First-principles data

antifluorite lithium selenide; DFT-PBEsol; cell volume per atom 17.5 Å^3/atom; vs experimental value: volume = 18.05 Å³/atom (diffraction)
rock-salt ZrB (Fm-3m); DFT-PBE; cell volume per atom 14.7 Å^3/atom
MoW2 (I4/mmm); PET-OMAD-S (machine-learned potential); cell volume per atom 15.6 Å^3/atom
NaLiSe (F-43m); DFT-r2SCAN; cell volume per atom 22.5 Å^3/atom
cubic Laves phase SrPd2; PET-OMat-S (machine-learned potential); cell volume per atom 20.8 Å^3/atom; vs experimental value: volume = 19.77 Å³/atom (diffraction)
zinc-blende ZnS (F-43m), biaxially strained by +1% in the (001) plane; Stillinger-Weber (force field); cell volume per atom 19.9 Å^3/atom; vs experimental value: unstrained ZnS (F-43m): volume = 19.09 Å³/atom (diffraction)
ZB indium(III) phosphide; GFN1-xTB (tight binding); cell volume per atom 26.7 Å^3/atom; vs experimental value: volume = 25.41 Å³/atom (diffraction)
HfRuNiSi2 (I-4m2); DFT-PBEsol; cell volume per atom 14.1 Å^3/atom
zinc-blende cadmium telluride; DFT-PBE; cell volume per atom 36.2 Å^3/atom; vs experimental value: volume = 34.01 Å³/atom (diffraction)
Ti3InN (Pm-3m); PET-OMAD-S (machine-learned potential); cell volume per atom 14.3 Å^3/atom
B2 IrAl; optB86b-vdW; cell volume per atom 13.6 Å^3/atom
ScAuGe (P63mc), at 5 GPa; DFT-PBEsol; cell volume per atom 17.5 Å^3/atom; vs experimental value: ScAuGe (P63mc) at ambient pressure: volume = 18.34 Å³/atom (diffraction)
Sr3MgO4 (Pm-3m); DFT-PBEsol; cell volume per atom 15.4 Å^3/atom
Ti2CN (P4/mmm), 1 + 1 superlattice; SevenNet-0 (machine-learned potential); cell volume per atom 9.9 Å^3/atom
spinel zinc aluminum selenide; PET-OMat-S+D3(BJ) (machine-learned potential); cell volume per atom 21.0 Å^3/atom; vs experimental value: ZnAl2Se4 (I-4): volume = 23.58 Å³/atom (diffraction)
Cu3Au-type InPt3; PET-MAD-S 1.6 (machine-learned potential); cell volume per atom 16.2 Å^3/atom; vs experimental value: volume = 15.86 Å³/atom (diffraction)
cesium peroxide (Immm), biaxially strained by +1.2% in the (001) plane; DFT-PBEsol; cell volume per atom 25.8 Å^3/atom; vs experimental value: unstrained CsO (Immm): volume = 26.11 Å³/atom (diffraction)
potassium fluoride (Fm-3m); DFT-PBE; cell volume per atom 19.9 Å^3/atom; vs experimental value: volume = 19.11 Å³/atom (diffraction)
Mo3ZrN4 (P-6m2); DFT-r2SCAN; cell volume per atom 10.5 Å^3/atom
B2NP (I-42d), +1.5% biaxial strain in the (110) plane; GFN1-xTB (tight binding); cell volume per atom 8.9 Å^3/atom
orthorhombic platinum silicide (Pnma); PET-MAD-S 1.6 (machine-learned potential); cell volume per atom 15.2 Å^3/atom; vs experimental value: volume = 14.79 Å³/atom (diffraction)
B2 ScCu; DFT-r2SCAN; cell volume per atom 17.0 Å^3/atom; vs experimental value: volume = 17.26 Å³/atom (diffraction)
cubic NaO4Cl (F-43m); DFT-PBEsol; cell volume per atom 16.2 Å^3/atom; vs experimental value: volume = 15.88 Å³/atom (diffraction)
ruthenium(IV) oxide (P4_2/mnm), +2.25% [110] uniaxial strain; DFT (LDA); cell volume per atom 10.2 Å^3/atom; vs experimental value: unstrained RuO2 (P42/mnm): volume = 10.46 Å³/atom (diffraction)